First-principles data

When LaSe2 (Immm) is calculated with MN12-L, the theoretical Eg is 1.50 eV. In experiments on LaSe2 (P21/c), the band gap is 1.06 eV (film, optical transmission).

We ran MS1 on tetragonal ZrTiSi (P4/nmm, tetragonal) and found that its theoretical Eg is 0.00 eV.

We ran HISS on orthorhombic ZrPdLi (Fmm2, orthorhombic) and found that its theoretical Eg is 0.00 eV.

When tetragonal CsCoO2 (P4/nmm, tetragonal) is calculated with LDA+U (remark: not the ground state; doubtful: it relaxed to a cell whose proportions differ from the given one's by over 8%), the theoretical Eg is 0.83 eV.

We ran HSE03 on monoclinic MgZn5S2Se4 (Cm, monoclinic) (-1.5% uniaxial deformation along [001], cell otherwise fixed) and found that its theoretical Eg is 2.62 eV.

When trigonal K3ClBr2 (P-3m1, trigonal) (1.5 GPa) is calculated with r2SCAN+D4, the theoretical Eg is 5.41 eV.

We ran r2SCAN meta-GGA on hexagonal MgZnAl (P-62m, hexagonal) and found that its theoretical Eg is 0.00 eV.

When tetragonal K2CaCdBi2 (P-4m2, tetragonal) is calculated with SCAN+rVV10, the theoretical Eg is 0.34 eV.

When rhombohedral Cu2SnCl6 (R3, rhombohedral) ((0001) plane strained biaxially by -1.5%) is calculated with RS-DDH, the theoretical Eg is 2.64 eV.

When cubic TiAuGa (F-43m, cubic) (under biaxial strain of -3.6% in the (001) plane, other dimensions fixed) is calculated with TPSSh, the theoretical Eg is 1.00 eV.

We ran HSE06 hybrid DFT on stannite Cu2CdSiTe4 (I-42m, tetragonal) and found that its theoretical Eg is 1.32 eV.

When orthorhombic InGa3Sb3As (Pmm2, orthorhombic) (+1.5% [100] uniaxial strain) is calculated with SOGGA, the theoretical Eg is 0.00 eV.

When BeOsSn (I4mm) is calculated with B3LYP, the theoretical Eg is 0.82 eV.

When trigonal ZrHfNbN3 (P3m1, trigonal) is calculated with vdW-DF3-opt1, the theoretical Eg is 0.00 eV.

When tetragonal MgCdGe2As4 (I-4, tetragonal) is calculated with DFT-LDA (remark: doubtful: the gap is so narrow that the bands may be crossed or inverted), the theoretical Eg is 0.10 eV.

When zincblende GaP is calculated with DFT (PBEsol), the theoretical Eg is 1.45 eV. Measurements on GaP (F-43m) find a band gap of 2.24 eV (sphalerite, 298 K).

When YCu4Ga (Cmmm) is calculated with HSE06 hybrid DFT, the theoretical Eg is 0.00 eV.

When trigonal In4Al2PSb5 (P3m1, trigonal) (keeping the In4Al2PAs5 lattice) is calculated with HSE06 hybrid DFT, the theoretical Eg is 0.29 eV.

We ran DFT (PBEsol) on CdZnSe2 (Pmc21) and found that its theoretical Eg is 0.78 eV. As measured, CdZnSe2 (alloy, F-43m) has a band gap of 2.1 eV (experimental value quoted from Adachi's 2009 compilation).

We ran HSE12 on orthorhombic InGaPSb (Pmm2, orthorhombic) ((100) plane strained biaxially by +2%) and found that its theoretical Eg is 0.25 eV.

We ran HSEsol on monoclinic HgZn2SSe2 (Cm, monoclinic) and found that its theoretical Eg is 1.32 eV.

When orthorhombic La2ZnSi (Amm2, orthorhombic) is calculated with DFT (PBEsol), the theoretical Eg is 0.00 eV.

When tetragonal In3Ga2Al2As7 (I-4m2, tetragonal) is calculated with DD-PBE0+SOC, the theoretical Eg is 0.68 eV.

When SC16 GaAs is calculated with r2SCANh, the theoretical Eg is 0.16 eV. In the lab, GaAs (phase not stated) shows a band gap of 1.42 eV (298 K, direct, intrinsic).